Computed values

compound & symmetry & case & functional & V/N [Å³ per atom] & expt. \\
\hline
rhombohedral BaCa$_3$Pt$_6$Cu$_2$ & R3m & - & DFT-r2SCAN & 18.7 & - \\
BaCu3O4 & Cmmm & +1.5% uniaxial strain along [001] & DFT-PBEsol & 14.9 & unstrained BaCu3O4 (Cmmm): volume = 14.97 Å³/atom (diffraction) \\
cubic lanthanum dicarbide & Fm$\bar{3}$m & - & MACE-MPA-0 (machine-learned potential) & 17.5 & LaC2 (I4/mmm): volume = 16.95 Å³/atom (diffraction) \\
tetragonal Lu$_2$NBi & P4/nmm & - & DFT-r2SCAN & 21.8 & - \\
triclinic C$_{24}$H$_{22}$N$_2$O$_4$ & P$\bar{1}$ & - & PBEsol+D3 & 8.5 & volume = 9.49 Å³/atom (293 K, diffraction) \\
cubic Sc$_2$Ti$_6$N & Fm$\bar{3}$m & - & CHGNet 0.3.0 (machine-learned potential) & 17.0 & - \\
SrHg2Ga2 & P4/nmm & -1% biaxial strain in the (110) plane & PET-OMat-S (machine-learned potential) & 24.9 & - \\
orthorhombic Ca$_8$Pd$_5$AuZn$_2$ & Fmm2 & 17% unlike-species pairs, Fmm2 ordering & DFT-PBEsol & 23.6 & - \\
tetragonal PbSi$_3$C$_2$Ge$_2$ & P$\bar{4}$m2 & - & DFT-r2SCAN & 16.8 & - \\
Ga2In4AsSb5 & Pmm2 & - & DFT-PBEsol & 31.4 & - \\
tetragonal Ga$_5$N$_2$P$_2$Sb & I$\bar{4}$m2 & - & DFT-r2SCAN & 17.8 & - \\
rhombohedral perovskite LAO & - & - & DFT-PBEsol & 10.8 & volume = 11.05 Å³/atom (diffraction) \\